Simulation summary

Calculations on Ga₂Ge₂AsTe [R3m, No. 160] with r2SCAN+rVV10 yield a bulk modulus of 44 GPa.
Calculations on wurtzite-derived orthorhombic zinc tin nitride [Pna2₁, No. 33] with r2SCAN+rVV10 yield a density of 6.58 g/cm³, an energy above competing phases of -104 meV/atom and a cohesive energy of 3.81 eV/atom.
Calculations on InAl₃N₄ [Cm, No. 8] with hybrid DFT (HSE06) yield a calculated band gap of 3.50 eV.
Calculations on Ba₃Ti₃O₆(BO₃)₂ [P6̄2m, No. 189] (element: O, temperature: 1200, vacancies: 2) with PET-MAD corrected by r2SCAN, by classical dynamics (remark: an upper limit) yield a log10 of O's tracer diffusion coefficient (or its upper limit) at 1200 K with 2% of its sites empty, in dynamics under a potential corrected by DFT of -8.19 cm²/s and a log ionic conductivity of O (or its upper limit) at 1200 K with 2% of its sites empty of -2.55 log₁₀ of S/cm.
Calculations on KIr₃O₆ [P3̄1m, No. 162] with DFT (r2SCAN) yield an energy of formation of -0.93 eV per atom.
Calculations on SbAs₃Se₆ [P2₁/m, No. 11] with hybrid DFT (HSE06) yield a calculated band gap of 0.94 eV.
Calculations on ZrSnO₃ [P2₁/c, No. 14] with DFT (r2SCAN) yield a shear modulus of 34 GPa and a Young's modulus of 79 GPa.
With DFT (r2SCAN), we obtain for tin tungstate [Pnma, No. 62] a bulk modulus of 11 GPa. As measured, SnWO4 (Pnna) has a bulk modulus of 73.6 GPa (synchrotron powder XRD in a diamond-anvil cell).
With HSE06+D3, we obtain for α-GeSe [Pnma] a calculated least direct gap of 1.41 eV, a calculated band gap with spin-orbit coupling of 1.35 eV, a density of 5.42 g/cm³ and an energy above competing phases of -42 meV/atom. Experiment gives it a smallest direct gap of 1.21 eV (orthorhombic layered, 300 K, photoreflectance), a band gap of 1.16 eV (orthorhombic) and a density of 5.6 g/cm³.
With DFT (r2SCAN), we obtain for Cu₄Mo₅O₁₇ [P1̄, No. 2] a volume of 12.0 Å³ per atom. Experiment gives it a volume of 12.15 Å³/atom (diffraction).
Calculations on Pd₅Be₄P [Amm2, No. 38] with DFT (r2SCAN) yield a net moment of 0.00 μB per atom.
With DFT (r2SCAN), we obtain for Ni₅Zn₃Ga₂ [Cmmm, No. 65] a density of 8.92 g/cm³, an energy above competing phases of 6 meV/atom, a cohesive energy of 3.65 eV/atom and a states at Fermi level of 0.42 per eV per atom.
With r2SCAN+rVV10, we obtain for W₃TeSe₅ [Cm, No. 8] a density of 9.15 g/cm³ and a cohesive energy of 5.09 eV/atom.
Calculations on MoIr₅Pt₂ [R3̄m, No. 166] with DFT (r2SCAN) yield a bulk modulus of 335 GPa.
With DFT (r2SCAN), we obtain for the (001) surface of KNb2O5 [Pnma] a surface energy of 0.32 J/m².
Calculations on AgAl₃AsPS₂ [Pmc2₁, No. 26] with DFT (r2SCAN) yield an energy of formation of -0.78 eV per atom.
Calculations on dicobalt phosphide [Pnma, No. 62] with DFT (r2SCAN) yield a largest atomic moment of 1.23 μB, a magnetisation of 0.00 T, a size of the spin polarisation at Fermi level of 0.00 % and a lead of parallel spins over the best other order of -29 meV per magnetic atom.
With DFT (r2SCAN), we obtain for a (010) slab of AgTiRuO₆ [Cmmm, No. 65] a work function of 6.74 eV.
With r2SCAN+rVV10, we obtain for AgCuCdGeSe₄ [I4̄, No. 82] a volume of 24.3 Å³ per atom.
With DFT (r2SCAN), we obtain for the (20-1) surface of Cu2RuI5 [Cm] (slab: large) an adsorption energy of H by r2SCAN of 0.23 eV, an adsorption energy of CO by r2SCAN of -0.68 eV and an adsorption energy of H less that of CO by r2SCAN of 0.91 eV.
Calculations on KCa4P2I3 [R-3m] with hybrid DFT (HSE06) yield a calculated band gap of 2.58 eV.
With DFT (r2SCAN), we obtain for a (101̄0) slab of SrPd₅ [P6/mmm, No. 191] a surface energy of 1.36 J/m².
Calculations on La₄Bi₂MgO₄ [Cmce, No. 64] with QSGW yield a least direct gap by QSGW of 1.14 eV.
With DFT (r2SCAN), we obtain for Ta₅Zn [Cmmm, No. 65] a density of 15.31 g/cm³, an energy above competing phases of 37 meV/atom, a cohesive energy of 6.89 eV/atom and a states at Fermi level of 0.70 per eV per atom.
With DFT (r2SCAN), we obtain for a (111) slab of antifluorite magnesium germanide (remark: on (111), N next to Mg, H to Ge) a barrier to splitting gaseous NH3 in r2SCAN of 0.48 eV, a barrier to splitting adsorbed NH3 in r2SCAN of 1.41 eV, a transition-state energy for splitting NH3 in r2SCAN of 0.48 eV and an energy of NH3's fragments side by side in r2SCAN of 0.47 eV.
Calculations on Be3VN3 [P-6m2] with DFT (r2SCAN) yield a density of 3.94 g/cm³, an energy above competing phases of 38 meV/atom and a cohesive energy of 5.55 eV/atom.
Calculations on Nb₃₁C₃₂ [Pm3̄m, No. 221] with DFT (r2SCAN) yield a volume of 11.4 Å³ per atom.
Calculations on Ca₃ZnO₄ [I4̄3m, No. 217] with hybrid DFT (HSE06) yield a calculated band gap of 4.81 eV.
With DFT (r2SCAN), we obtain for MgSc₂Ga₂O₇ [Pm, No. 6] a density of 4.55 g/cm³, an energy above competing phases of 42 meV/atom and a cohesive energy of 5.91 eV/atom.
With DFT (r2SCAN), we obtain for a (331) slab of MgTaIrZn [F4̄3m, No. 216] (remark: may be polar) a surface energy of 2.07 J/m².
With DFT (r2SCAN), we obtain for a (102) slab of MgRh₂IrSnGe [Pnma, No. 62] a work function of 4.13 eV.
Calculations on ScCo₂Si [Fm3̄m, No. 225] with DFT (r2SCAN) yield an energy of formation of -0.53 eV per atom.